compound, symmetry, case, observed, functional, remark, result
WSnO4, "Pnna, No. 52", ε_biax = +2.4% in the (010) plane, unstrained WSnO4 (Pnna): volume 13.65 Å³/atom (diffraction), GGA-PBEsol, -, volume 14.1 Å³ per atom
CaMn2As2, "P-3m1, No. 164", ε_biax = +1% in the (0001) plane, -, rSCAN, -, calculated band gap 0.29 eV
Bi2Ni2Ga2O9, Pbam, -, -, PBE+U, -, largest spin moment on one atom 1.320 μB
AgHf2Sb3, P-4m2, -, -, PET-OMat-S (machine-learned potential), -, elastic constant C44 30.13 GPa
cubic perovskite PbSnO3, -, +2% [001] uniaxial strain, unstrained PbSnO3 (Fd-3m): volume 15.39 Å³/atom (diffraction), GGA-PBEsol, -, volume 13.7 Å³ per atom
Al3Ta3N8, "P-6, No. 174", at p = 15 GPa, -, HSE06@PBE, -, calculated band gap 2.02 eV
In2NP, "P3m1, No. 156", -, -, DFT-LDA, -, lowest optical phonon at the zone centre (negative if imaginary) 58.27 cm⁻¹
In4AlP5, "Cm, No. 8", -, "Al0.2In0.8P (P63mc): band gap 1.8 eV (nanostructure, 300 K, broad cathodoluminescence peak assigned to the shell)", GGA-PBEsol, -, calculated smallest direct gap 0.979 eV
Ta6CN2, P312, -, -, SevenNet-0 (machine-learned potential), -, elastic constant C44 81.62 GPa; Poisson's ratio (Hill average) 0.371; longitudinal speed of sound in a polycrystal 5.056 km/s; transverse speed of sound in a polycrystal 2.292 km/s; elastic Debye temperature 321.3 K
BaSr2MgSi2O8, "P-3m1, No. 164", -, -, HSE06@PBE, -, calculated band gap 6.49 eV
MoReTe4, "Cm, No. 8", -, -, r²SCAN+rVV10, -, density of states within about 0.2 eV of the Fermi level 0.380 states/eV per atom
Cd7Sn, "P4/mmm, No. 123", "+4.5% shear, axes [001] and [100]", -, DFT-LDA, doubtful, energy relative to the unstrained cell -0.956 meV/atom
AlB7N8, "Cmm2, No. 35", -, -, HSE06@PBE, -, calculated smallest direct gap 5.439 eV
WMoTe4, -, "nanosheet, biaxial in-plane strain ε = +2%", -, revPBE, doubtful, density of states within about 0.2 eV of the Fermi level 0.172 states/eV per atom
Ba2SnTiO6, "P4/mmm, No. 123", "+3% shear, axes [100] and [001]", -, GGA-PBE, -, hole mass (harmonic mean over directions) 1.117 m_e; energy relative to the unstrained cell 4.042 meV/atom; shear stress 3.107 GPa
D022 NbAl3, "I4/mmm, No. 139", -, -, PET-MAD-S 1.6 (machine-learned potential), -, volume 15.8 Å³ per atom
NbMoNi6, "P-6m2, No. 187", -, -, r²SCAN, -, volume 11.8 Å³ per atom
Ca2Si3C, "R32, No. 155", +2.4% [1-100] uniaxial strain, -, PET-MAD-S 1.6 (machine-learned potential), -, "energy relative to the unstrained cell 2.712 meV/atom; uniaxial stress, positive in tension 1.963 GPa"
Sn2AsBr, "Amm2, No. 38", -, -, DFT-LDA, without LO-TO splitting, top optical phonon 184 cm⁻¹
SnSiC2, P3m1, -0.75% biaxial strain in the (0001) plane, -, MACE-MPA-0 (machine-learned potential), -, volume 13.4 Å³ per atom
dhcp Pd, -, -, "Pd (Fm-3m): shear modulus 48.3 GPa; Pd (fcc, Fm-3m): Young's modulus 123 GPa", EAM (force field), -, shear modulus (Hill average) 49.38 GPa; Young's modulus (Hill average) 136.5 GPa; elastic constant C11 273.6 GPa; elastic constant C12 172.4 GPa; elastic constant C13 140.8 GPa; elastic constant C33 287.5 GPa
Cd7S3Se2Te2, "Imm2, No. 44", ε_biax = +0.5% in the (010) plane, -, PBE+D3(BJ), -, calculated band gap 0.44 eV
TlCu4Se3, "P4/mmm, No. 123", -2% [001] uniaxial strain, -, DFT-LDA, -, volume 18.1 Å³ per atom
NaEuZn2, "P4/mmm, No. 123", -, -, WC, -, net moment 0.00 μB per atom
SrHgF3, "R3c, No. 161", -, -, GGA-PBEsol, -, volume 18.8 Å³ per atom
Cu2Ga2S3Se, "Pc, No. 7", -, -, HSEsol, doubtful: it includes the strain energy of another functional's geometry, energy relative to the C2 order with 50% unlike pairs 0.942 meV/atom
orthorhombic LuCrO3, -, -, "ordered moment 2.5 μB (orthorhombic perovskite, for Cr, neutron diffraction)", r²SCAN, not the ground state, largest spin moment on one atom 2.380 μB
TiGe, F-43m, -, -, GGA-PBEsol, without LO-TO splitting, top optical phonon 254 cm⁻¹
Ag2AuSn, "Pm, No. 6", -, -, r²SCAN+D3(BJ), -, volume 18.5 Å³ per atom
rutile GeO2, -, -, band gap 4.68 eV (rutile), HSE06@PBE, -, calculated band gap 3.32 eV
MgNiO2, R-3m, -2.4% biaxial strain in the (0001) plane, -, GGA-PBEsol, doubtful, hole mass (harmonic mean over directions) 4.870 m_e
CrFeB8, P2/m, "+2.4% biaxial strain in the (001) plane, other dimensions held", -, GGA-PBE, "doubtful: the average over energy may be far from the value at the Fermi level itself, and can even change the other way", density of states within about 0.2 eV of the Fermi level 0.176 states/eV per atom